We ran DFT-PBE on GaBP$_2$ [R3m] (-1.6% biaxial strain parallel to (0001)) and found that its volume is 15.7 Å³/atom.
We ran r2SCAN+D3(BJ)-ATM on CuAlTi2O6 [R3] and found that its volume is 9.7 Å³/atom.
When baddeleyite-type NbNO [P2$_1$/c] ([001] axis strained uniaxially by +3%) is calculated with PET-MAD-S 1.6 (machine-learned potential), the volume is 10.9 Å³/atom. Experimentally, unstrained NbNO (P21/c) has a volume of 10.65 Å³/atom (diffraction).
When ordered GaSe$_{0.25}$S$_{0.75}$ [P3m1] (-0.8% biaxial strain parallel to (0001)) is calculated with DFT (LDA), the volume is 21.3 Å³/atom.